| Compound | Symmetry | Case | measured | Method | Remark | Result |
|---|---|---|---|---|---|---|
| Au8Ag | I4/mmm | +1% uniaxial strain along [110] | - | r2SCAN meta-GGA | doubtful: the k-mesh, or the interpolation on it, may be too coarse | cell parameter a 10.53 Å; cell length c 2.883 Å; mean distance to the closest neighbouring atom 2.851 Å; distance from gold to the closest atom in its first coordination shell 2.848 Å; distance from Au to its farthest first-shell neighbor 2.904 Å; avg. transverse strain εT -0.280 % |
| Ba1 Cs2 Pb2 Te4 | C2/m | - | - | HSE06 hybrid DFT | - | cell parameter a 20.09 Å; b-axis length 4.681 Å; cell length c 9.741 Å; mass density 5.421 g/cm^3; mean distance to the closest neighbouring atom 3.238 Å; cell angle beta (conventional cell) 117.4 ° |
| ordered ZnSiP0.5SbAs0.5 | P1 | P1 ordering, 67% unlike pairs | - | HSE06 hybrid DFT | - | cell parameter a 5.809 Å; b-axis length 5.787 Å; cell length c 7.027 Å; mass density 4.714 g/cm^3; mean distance to the closest neighbouring atom 2.389 Å |
| As4 Te3 | R-3m | -1.2% biaxial strain parallel to (0001) | - | r²SCAN+D3(BJ) | - | cell parameter a 3.938 Å; cell length c 39.73 Å; mass density 6.371 g/cm^3; mean distance to the closest neighbouring atom 2.758 Å; distance from arsenic to the closest atom in its first coordination shell 2.588 Å; distance from As to its farthest first-shell neighbor 2.954 Å |
| Ba4GaTaO8 | Cmmm | - | - | r2SCAN meta-GGA | - | cell parameter a 5.760 Å; b-axis length 13.27 Å; cell length c 5.752 Å; mass density 7.012 g/cm^3; mean distance to the closest neighbouring atom 2.194 Å |
| Ag2 La1 Sn2 | I4/mmm | - | - | r2SCAN meta-GGA | - | cell parameter a 4.565 Å; cell length c 11.86 Å; mass density 7.959 g/cm^3; mean distance to the closest neighbouring atom 2.920 Å |
| Cu1 In1 Te2 | I-42d | uniaxial [001] strain of -1.5% | unstrained Cu1 In1 Te2 (chalcopyrite, I-42d): a = 6.167 Å, density 6.1 g/cm³ | HSE06 hybrid DFT | - | cell parameter a 6.280 Å; cell length c 12.35 Å; mass density 5.915 g/cm^3; mean distance to the closest neighbouring atom 2.657 Å; distance from indium to the closest atom in its first coordination shell 2.809 Å; distance from In to its farthest first-shell neighbor 2.809 Å |
| B2 C8 Hg1 N8 | P-3m1 | at 0.5 gigapascals | B2 C8 Hg1 N8 (P-3m1) at ambient pressure: a = 7.817, c = 6.017 Å | HSE06+D3 | - | cell parameter a 7.775 Å; cell length c 5.889 Å; mass density 2.318 g/cm^3; mean distance to the closest neighbouring atom 1.258 Å; distance from carbon to the closest atom in its first coordination shell 1.149 Å; distance from C to its farthest first-shell neighbor 1.152 Å |